Simulation summary

PBEsol predicts that CaRuFeP$_2$ (space group I$\bar{4}$m2, #119) has a C$_{33}$ of 134.7 GPa, a C$_{44}$ of 86.52 GPa, an isotropic Poisson ratio (VRH) of 0.195, a longitudinal sound speed in the polycrystalline material of 6.431 km s⁻¹, an aggregate shear-wave velocity V$_S$ of 3.958 km s⁻¹ and a θ$_D$ from the mean sound velocity of 529.4 K.

PBEsol predicts that TiGeO$_4$ (space group I$\bar{4}$, #82) (at the lattice parameters of SiGeO$_4$) (remark: doubtful: the pseudopotential, basis or grid may have caused an error) has a median of the energy distribution of optical transitions of 7.553 eV.

r2SCAN gives NbMoRuCo (space group F$\bar{4}$3m, #216) (+2.4% axial strain along [111] at fixed cross-section) a total magnetic moment per atom of 0.76 μB per atom.

MACE-MPA-0 (machine-learned potential) predicts that Sc3CuO (space group Cmcm) has a formation energy from the elements of -1.37 eV per atom.

r2SCAN+D3(BJ) gives C$_6$H$_{11}$NO$_5$ (space group P1, #1) a d$_{max}$ from N to its first coordination shell of 1.051 Å.

LDA predicts that CrTi$_2$Te$_4$ (space group C2/m, #12) (up-up-down magnetic order) has a maximum local spin moment of 2.579 μB and an E − E(FM start) of 30.33 meV per Cr atom.

PBEsol+D3 predicts that Cd$_2$Ga$_2$Sn$_3$ (space group C2/c, #15) (P$\bar{1}$ ordering, 75% unlike pairs) has a density of electronic states g(E) within roughly 0.4 eV on either side of the Fermi level of 0.444 states/eV per atom.

r2SCAN predicts that Ti2S (space group P63/mmc) has a bulk modulus K of 133 GPa.

MACE-MPA-0 (machine-learned potential) gives Fe$_5$Ga$_2$Sn (space group I4/mmm, #139) (remark: doubtful: it relaxed to a cell whose proportions differ from the given one's by over 8%) a V/N of 13.3 Å³ per atom.

PBEsol gives HfZrGe$_2$O$_8$ (space group P$\bar{4}$2m, #111) an electron effective mass of 0.25 m_0.

r2SCAN gives Ag$_3$AuHg$_2$O$_8$ (space group P$\bar{1}$, #2) (remark: doubtful) a m$_h$* (harmonic average over directions) of 3.651 m_0.

OFR2 predicts that TiV$_2$N (space group P4/nmm, #129) has a V/N of 11.5 Å³ per atom.

Measurements on FeGaO3 (Pna21) find an ordered moment of 3.9 μB (for Fe, Fe1 site). HSE06 gives gallium iron oxide (FeGaO$_3$) (space group P6$_3$/mmc, #194) a maximum local spin moment of 4.255 μB and a median of the energy distribution of optical transitions of 8.223 eV.

r2SCAN gives Co4PtNi (space group Pmm2) a total magnetic moment per atom of 1.44 μB per atom.

r2SCAN predicts that ZnSbAs (space group P2$_1$3, #198) (under an applied pressure of 1 GPa) has a V/N of 21.9 Å³ per atom.

SevenNet-0 (machine-learned potential) gives Sc2TaVO8 (space group Amm2) a lowest zone-center optical phonon frequency (negative if imaginary) of 101.5 1/cm.

r2SCAN+rVV10 gives Mg$_6$TiO$_8$ (space group Fm$\bar{3}$m, #225) a formation energy from the elements of -3.08 eV per atom.

HSE06 gives Ti$_3$Sn$_2$S$_3$Se$_7$ (space group P3m1, #156) a calculated electronic band gap of 0.76 eV.

N12 gives WNi$_8$ (space group I4/mmm, #139) a V/N of 10.9 Å³ per atom.

PBEsol predicts that CaNi$_4$O$_8$ (space group R$\bar{3}$m, #166) has a density of electronic states g(E) within roughly 0.4 eV on either side of the Fermi level of 0.627 states/eV per atom, a spin polarization near E$_F$ of 34.06 % and a maximum local spin moment of 1.157 μB.

PBEsol gives Ni$_3$AuSn$_2$ (space group P6$_3$/mmc, #194) (-0.75% biaxial strain parallel to (0001)) a calculated electronic band gap of 0.00 eV.

MACE-MPA-0 (machine-learned potential) gives Ti$_4$Ag$_3$AuZn$_8$ (space group I4/mmm, #139) a V/N of 16.2 Å³ per atom.

DSH predicts that SnSiO$_4$ (space group F$\bar{4}$3m, #216) has a calculated min. direct gap of 8.498 eV.

When unstrained V3Sn (Pm-3n) is measured, the band gap is 0 eV (a metal, no gap). LDA predicts that A15 V$_3$Sn (space group Pm$\bar{3}$n, #223) (-3.6% uniaxial deformation along [111]) has a calculated electronic band gap of 0.00 eV.